First-principles data

Crystal, Symmetry, Case, measured, Theory, Remark, Result
GeCuPF, "P4/mmm, No. 123", -, -, LDA, -, D(E) averaged from about 0.2 eV below to about 0.2 eV above EF 0.159 states/eV per atom; mean magnitude of the group velocity on the Fermi surface 11.31 10⁵ m/s
KSnAsCl2, "P-6m2, No. 187", -, -, PBE, -, calculated bandgap energy 0.00 eV
gallium selenide GaSe, -, isolated sheet, -, LDA, -, lowest zone-center optical phonon frequency (negative if imaginary) 51.11 cm-1
CaCu5-type YCo5, -, -, volume 14.06 Å³/atom (diffraction), PBEsol, -, mean atomic volume 13.1 Å³ per atom
BSb, -, "isolated sheet, strained +3.6% along both in-plane axes", -, revPBE, -, E_vac − E_VBM 4.45 eV
intermetallic YCr4Al8, "I4/mmm, No. 139", -, -, PBE, -, formation energy from the elements -0.22 eV/atom
wurtzite GaAs, -, under biaxial strain of -2.4% in the (0001) plane, unstrained GaAs (F-43m): volume 22.59 Å³/atom (diffraction), PET-OMat-S+D3(BJ) (machine-learned potential), -, mean atomic volume 22.1 Å³ per atom
Co3NiCu, R3m, -, -, SevenNet-0 (machine-learned potential), -, formation energy from the elements 0.05 eV/atom
rutile GeO2, "P42/mnm, No. 136", under biaxial strain of +1% in the (100) plane, unstrained GeO2 (P42/mnm): volume 9.26 Å³/atom (diffraction), MACE-MPA-0 (machine-learned potential), -, mean atomic volume 9.8 Å³ per atom
Cs2IrCl6, Fm-3m, -, -, WC, -, D(E) averaged from about 0.2 eV below to about 0.2 eV above EF 0.743 states/eV per atom; spin polarisation near the Fermi level -83.13 %; maximum site-projected spin moment 0.576 μB
niobium tungsten molybdenum sulfide NbWMo2S8, "P-6m2, No. 187", -, -, GFN1-xTB (tight binding), doubtful: it relaxed to a cell whose proportions differ from the given one's by over 8%, lowest zone-center optical phonon frequency (negative if imaginary) 10.24 cm-1
intermetallic HfRe2, "P63/mmc, No. 194", under biaxial strain of -0.75% in the (0001) plane, -, PBEsol, -, lattice strain Δd/d0 of the (0001) planes 0.726 %
strontium hafnium molybdenum oxide Sr3HfMoO7, "I4mm, No. 107", -, -, MACE-MPA-0 (machine-learned potential), -, Hill shear modulus 62.73 GPa; VRH-averaged elastic modulus E 162.0 GPa; elastic modulus C11 233.3 GPa; elastic modulus C12 67.02 GPa; elastic modulus C13 85.01 GPa; elastic modulus C33 222.6 GPa
Ti4CN3, "Pmmm, No. 47", under biaxial strain of -1% in the (010) plane, -, GFN1-xTB (tight binding), -, mean atomic volume 9.3 Å³ per atom
copper fluoride CuF, "P63mc, No. 186", -, -, PBE, doubtful: the gap is so narrow that the bands may be crossed or inverted, calculated bandgap energy 0.10 eV
tungsten molybdenum rhenium sulfide W2MoReS8, "P3m1, No. 156", under biaxial strain of +1.6% in the (11-20) plane, -, GFN1-xTB (tight binding), doubtful: it relaxed to a cell whose proportions differ from the given one's by over 8%, D(E) averaged from about 0.4 eV below to about 0.4 eV above EF 0.209 states/eV per atom; strain energy Es 2.834 meV/atom; average in-plane stress (tensile positive) 1.612 GPa
ordered Hf0.5Zr0.5I4, "P2, No. 3", -, -, PBE+D3(BJ), without LO-TO splitting, top zone-centre optical mode 219 cm-1
ordered Sc0.5In0.5N, "R-3m, No. 166", under 8 GPa, -, PBEsol, -, hole effective mass (harmonic mean over directions) 0.395 m_0
Ir3Ge7-type Mo3Sb7, -, under uniaxial strain of +1% in the [111] direction, -, r2SCAN, -, D(E) averaged from about 0.4 eV below to about 0.4 eV above EF 0.816 states/eV per atom; strain energy Es 1.129 meV/atom; axial stress under uniaxial loading (tensile positive) 1.683 GPa
ordered Ta0.5Nb0.5S2, "P-6m2, No. 187", -, -, PBE+D3(BJ), -, mean atomic volume 18.8 Å³ per atom
PtNiSi, F-43m, at 5 GPa, -, PBEsol, -, lattice constant a 5.501 Å; volumetric mass density 11.25 g/cm^3; mean NN distance 2.382 Å; distance from silicon to the closest atom in its first coordination shell 2.382 Å; longest Si–X distance (X = first-shell neighbor) 2.382 Å; volumetric change -2.387 %
indium scandium manganese oxide InScMn2O6, "P-3m1, No. 164", ferromagnetic (0001) planes stacked antiferromagnetically, -, r2SCAN, -, D(E) averaged from about 0.2 eV below to about 0.2 eV above EF 0.097 states/eV per atom; maximum site-projected spin moment 3.720 μB
HfZr2TiO8, I-42m, +1.5% uniaxial strain along [100], -, r2SCAN, -, hole effective mass (harmonic mean over directions) 1.697 m_0; strain energy Es 2.511 meV/atom; axial stress under uniaxial loading (tensile positive) 5.145 GPa
VFeP2S6, "C2, No. 5", under biaxial strain of +1% in the (001) plane, -, LDA, doubtful: it includes the strain energy of another functional's geometry, strain energy Es 13.61 meV/atom
calcium scandium zirconium oxide CaSc2ZrO6, "P21/c, No. 14", -, -, PBEsol, doubtful, conduction-band effective mass 1.39 m_0
magnesium scandium lead oxide MgSc2PbO6, "Imm2, No. 44", -, -, SevenNet-l3i5+D3(BJ) (machine-learned potential), -, formation energy from the elements -2.53 eV/atom
intermetallic Na4MgAu, "I422, No. 97", under biaxial strain of +1.5% in the (110) plane, -, PBEsol, -, mean atomic volume 28.1 Å³ per atom
SiGeC14, Imm2, -, -, HSE06@PBE, -, calculated bandgap energy 2.53 eV
cobalt nickel silicide Co3Ni2Si10, "Immm, No. 71", -, -, SevenNet-l3i5 (machine-learned potential), -, lowest zone-center optical phonon frequency (negative if imaginary) 76.95 cm-1
calcium cadmium oxide CaCdO2, "P4/mmm, No. 123", under biaxial strain of +2.4% in the (001) plane, -, LDA, -, lowest zone-center optical phonon frequency (negative if imaginary) 125.2 cm-1
RuBi2FeO6, C2/m, -, -, LDA+U, doubtful, maximum site-projected spin moment 4.074 μB
orthorhombic perovskite BaTiO3, -, under uniaxial strain of -0.8% in the [100] direction, -, PBE, -, longest Ba–X distance (X = first-shell neighbor) 3.097 Å; average strain perpendicular to the loading direction 0.426 %